Simulation summary

compound & symmetry & case & functional & remark & result & observed \\
\hline
In6 La1 Sc1 & P4/mmm, tetragonal & +1.2% isotropic strain within the (001) plane & DFT (PBEsol) & doubtful & D(E) averaged from about 0.2 eV below to about 0.2 eV above E_F 0.485 states/eV per atom; energy relative to the unstrained structure 2.534 meV/atom & - \\
spinel germanium nitride & - & - & B3LYP & - & calculated minimum vertical band gap 3.918 eV & - \\
magnesium manganite & I41/a, tetragonal & - & r²SCAN0 & not the ground state & net magnetic moment μ 1.14 μB/atom & MgMn2O4 (phase not stated): saturation moment per atom 0.029 μB (4.2 K, approximate) \\
Al1 B3 N3 P1 & Cm, monoclinic & -1.5% strain along [001], no Poisson relaxation & DFT (LDA) & - & average nearest-neighbor distance 1.635 angstrom; shortest N–neighbor distance in the first coordination shell 1.516 angstrom; first-shell N bond distance (max.) 1.616 angstrom & - \\
C1 S1 Sc2 & P3m1, trigonal & -2.25% isotropic strain within the (0001) plane & PET-OMat-S (machine-learned potential) & - & energy relative to the unstrained structure 7.128 meV/atom; ⟨σ_∥⟩ (tension positive) -2.587 GPa & - \\
RbKAs2F12 & P-1 & - & DFT (r2SCAN) & - & calculated energy band gap 6.24 eV & - \\
Mo1 S4 W1 & P-6m2, hexagonal & - & DFT (LDA) & - & mean atomic volume 16.8 Å³/atom & - \\
WMo3S8 & - & sheet, +4.5% uniaxial strain along a shortest lattice vector & DFT (PBEsol) & - & electron band mass 0.39 m₀ & - \\
Ca1 Sr4 & R-3m, rhombohedral & - & DFT (r2SCAN) & - & formation enthalpy 0.02 eV per atom & - \\
Ge1 O8 Si2 Sn1 & Imm2, orthorhombic & at p = 5 GPa & DFT (r2SCAN) & - & hole eff. mass (directional harmonic avg.) 1.319 m₀ & - \\
Li2 Nb2 O7 Pb1 & I4/mmm, tetragonal & - & DFT (PBE) & - & formation enthalpy -2.30 eV per atom & - \\
Li2 Nb1 O6 Ta1 & P4mm, tetragonal & - & DFT (PBEsol) & - & formation enthalpy -2.61 eV per atom & - \\
Al8 Mn4 Ti1 & I4/mmm, tetragonal & - & DFT (r2SCAN) & - & D(E) averaged from about 0.4 eV below to about 0.4 eV above E_F 0.620 states/eV per atom & - \\
ZnGeTi2O6 & R3 & -3% biaxial strain in the (0001) plane, other dimensions held & DFT (r2SCAN) & doubtful & energy relative to the unstrained structure 27.48 meV/atom & - \\
Al1 Ga1 In4 Sb6 & Pm, monoclinic & - & PET-OMat-S (machine-learned potential) & - & K_0 38 GPa & - \\
Au2 Nb1 Zr1 & Amm2, orthorhombic & - & DFT (r2SCAN) & - & formation enthalpy -0.25 eV per atom & - \\
α-Si3N4 & P31c & +2% biaxial strain in the (0001) plane, other dimensions held & DFT (PBE) & - & average nearest-neighbor distance 1.759 angstrom; shortest N–neighbor distance in the first coordination shell 1.752 angstrom; first-shell N bond distance (max.) 1.779 angstrom & - \\
Cr4 Mo3 N8 Zr1 & Cm, monoclinic & - & PET-OMat-S (machine-learned potential) & - & softest optical mode frequency at q = 0 (negative if unstable) 127.7 cm^-1 & - \\
Y2ScInN4 & C2/m & - & DFT (PBEsol) & - & hole eff. mass (directional harmonic avg.) 0.682 m₀; Hill shear modulus 108.5 GPa; VRH-averaged elastic modulus E 271.0 GPa & - \\
Ga1 N2 Sc1 & I41/amd, tetragonal & - & DFT (PBEsol) & - & total-energy difference E − E_R-3m 19.48 meV/atom & - \\
Ca1 Cu2 O4 Sr1 & P4/mmm, tetragonal & +1% isotropic strain within the (001) plane & MACE-MPA-0 (machine-learned potential) & - & mean atomic volume 13.0 Å³/atom & - \\
O9 Pb3 Sn1 Ti2 & P4mm, tetragonal & - & hybrid DFT (HSE06) & - & calculated minimum vertical band gap 3.382 eV & - \\
Cd4HgS5 & Imm2 & +3% biaxial strain in the (001) plane & PET-MAD-S 1.6+D3(BJ) (machine-learned potential) & - & energy relative to the unstrained structure 4.469 meV/atom; ⟨σ_∥⟩ (tension positive) 0.965 GPa & - \\
niobium nitride & Fm-3m, cubic & - & DFT (PBE) & - & formation enthalpy -0.98 eV per atom & NbN (ε, hexagonal, P63/mmc): formation enthalpy -234 kJ/mol \\
TiHf2NbO8 & Cmm2 & +4.5% shear strain between [001] and [100] & SevenNet-l3i5 (machine-learned potential) & - & energy relative to the unstrained structure 5.473 meV/atom; τ 3.216 GPa & - \\
KNa2AuO2 & I4mm & - & DFT (PBEsol) & doubtful & electron band mass 1.02 m₀ & - \\
Mg1 Na1 Sb1 & P4/nmm, tetragonal & - & AM05 & - & calculated energy band gap 1.04 eV & - \\
F2 O4 Te1 Zr1 & Pmmm, orthorhombic & - & PET-OMAD-S (machine-learned potential) & - & softest optical mode frequency at q = 0 (negative if unstable) -134.6 cm^-1 & - \\
half-Heusler ZrPdSn & - & +1.5% isotropic strain within the (111) plane & DFT (PBE) & - & mean atomic volume 22.2 Å³/atom & unstrained ZrPdSn (F-43m): volume 21.05 Å³/atom (diffraction) \\
alpha-quartz silica & P3221, trigonal & - & PBEsol+D3 & - & total-energy difference E − E_P41212 -22.05 meV/atom & - \\
TaV2W3 & Cmmm & - & DFT (PBE) & doubtful: it includes the strain energy of another functional's geometry & formation enthalpy -0.01 eV per atom & - \\
ZnAlC & F-43m & - & DFT (PBEsol) & - & formation enthalpy 0.80 eV per atom & - \\